Simulation summary

* InCuNi (#156): LDA formation energy -0.1 eV per atom
* NiNaSe<sub>2</sub> (#15), +2% biaxial strain in the (001) plane: PBEsol V/N 21 A^3/atom
* Pb<sub>8</sub>S<sub>3</sub>Se<sub>5</sub> (#6), +1.6% biaxial strain in the (001) plane: mBJ (remark: doubtful) m<sub>e</sub>* 0.20 m₀
* NaFeO2 (R-3m), no spin: rSCAN (remark: doubtful: it includes the strain energy of another functional's geometry) energy difference E − E(FM start) 200.9 meV per Fe atom
* ScIn<sub>5</sub>N<sub>6</sub> (#157): SCAN calculated E<sub>gap</sub> 0.9 eV
* AsMn<sub>2</sub>SbO<sub>6</sub> (#160), -1.5% biaxial strain in the (0001) plane: PBEsol net magnetic moment μ 0.8 μ_B/atom
* TiMg<sub>2</sub>GeO<sub>6</sub> (#146), on the lattice of Mg2SnGeO6: HSEsol calculated E<sub>gap</sub> 4.6 eV
* trigonal tellurium (#154): rev-vdW-DF2 min. optical phonon freq. at Γ (imag. as negative) 78.82 cm-1
* Sn<sub>2</sub>PbBaO<sub>6</sub> (#123), P4/mmm order with 67% unlike pairs: SCAN (remark: doubtful: it includes the strain energy of another functional's geometry) ΔE relative to the Fm-3m configuration 1.275 meV/atom
* WTeSe, 2D form, +2.25% biaxial strain in its plane: LDA VBM depth below vacuum 5.2 eV
* WNbS<sub>2</sub>Te<sub>2</sub> (#156), -1% uniaxial strain along [1-100]: PBE calculated E<sub>gap</sub> 0.0 eV
* wurtzite GaN (P63mc), +1.5% uniaxial strain along [11-20]: vdW-DF-cx (remark: without LO-TO splitting) highest optical phonon frequency at Γ 657 cm-1 [observed: unstrained GaN (P63mc): highest zone-centre phonon = 692 cm⁻¹ (300 K, inelastic x-ray scattering)]
* TiCrCo2Sb2 (R3m): SevenNet-0 (machine-learned potential) elastic constant C<sub>44</sub> 37.24 GPa
* SnBa (#63): PET-OMat-S (machine-learned potential) formation energy -0.7 eV per atom
* C54 niobium disilicide: PBE (remark: without LO-TO splitting) highest optical phonon frequency at Γ 403 cm-1
* HZO (#88): PBEsol static dielectric constant ε<sub>0</sub> 56 [observed: Hf0.5Zr0.5O2 (alloy, mixed orthorhombic/tetragonal): static permittivity = 36 (298 K, 10 nm ALD film, oxygen-rich (10 s ozone dose), 1 kHz, zero bias, small-signal capacitance)]
* HfSi<sub>7</sub>C<sub>8</sub> (#156): PBE (remark: doubtful: it includes the strain energy of another functional's geometry) formation energy -0.2 eV per atom
* SrZrPd2Bi2 (R3m), +1% uniaxial strain along [1-100]: PBEsol c-axis length 23.83 angstrom, D<sub>calc</sub> 8.998 g/cm3, average nearest-neighbor distance 2.757 angstrom, min. Pd–1NN distance 2.601 angstrom, longest Pd bond length in the first coordination shell 3.122 angstrom, avg. transverse strain ε<sub>T</sub> -0.328 %
* Cd3HgTe4 (Cm), +2% biaxial strain in the (100) plane: HSE06@PBE calculated E<sub>gap</sub> 0.7 eV [observed: Cd0.75Hg0.25Te (alloy, F-43m): optical gap = 1.15 eV (film, electrodeposited as x = 0.72, annealed at 300 C with Hg loss, optical absorption)]
* Ni<sub>2</sub>Pd<sub>3</sub>IrFe<sub>2</sub> (#47): MACE-MPA-0 (machine-learned potential) (remark: without LO-TO splitting) highest optical phonon frequency at Γ 216 cm-1
* Co<sub>2</sub>NiLa<sub>4</sub>O<sub>10</sub> (#139): PBE+U maximum site-projected spin moment 1.640 Bohr magnetons
* Ge<sub>5</sub>Si<sub>3</sub> (#8), +4.5% uniaxial strain along [100], other dimensions held: GFN1-xTB (tight binding) E(ε) − E(0) 18.18 meV/atom, uniaxial stress (+ tensile, − compressive) 5.189 GPa
* Mo<sub>2</sub>W<sub>3</sub> (#12), +1.6% biaxial strain in the (001) plane: vdW-DF-cx DOS within ~0.2 eV of E<sub>F</sub> 0.543 states/eV per atom
* GaInN<sub>2</sub> (#156): GFN1-xTB (tight binding) V/N 15 A^3/atom
* Cd<sub>6</sub>S<sub>5</sub>Te (#156): r²SCAN (remark: doubtful: it includes the strain energy of another functional's geometry) formation energy -0.7 eV per atom
* Ga<sub>7</sub>P<sub>6</sub>As (#8): PBEsol V/N 20 A^3/atom
* TaSiC<sub>2</sub> (#156), +0.5% biaxial strain in the (0001) plane: PET-OMAD-S (machine-learned potential) E(ε) − E(0) 0.699 meV/atom, average in-plane stress (tensile positive) 1.832 GPa
* Ga<sub>2</sub>InScO<sub>6</sub> (#146), +0.8% biaxial strain in the (0001) plane: PBE V/N 11 A^3/atom
* AgZr<sub>3</sub> (#221): EAM (force field) V/N 22 A^3/atom [observed: AgZr3 (P4/mmm): volume = 20.78 Å³/atom (diffraction)]
* HfBa<sub>3</sub>O<sub>5</sub> (#140): LDA (remark: doubtful) orientationally averaged effective hole mass (harmonic average) 1.155 m₀
* Pb<sub>3</sub>Y<sub>2</sub>Cd<sub>3</sub> (#187): PBEsol formation energy -0.1 eV per atom
* Zr<sub>3</sub>HfN<sub>4</sub> (#123): PBEsol D<sub>calc</sub> 9.047 g/cm3, average nearest-neighbor distance 2.256 angstrom, unit-cell edge length a 3.208 angstrom, c-axis length 9.064 angstrom, average distance from the Zr site to its 6 nearest neighbors 2.270 angstrom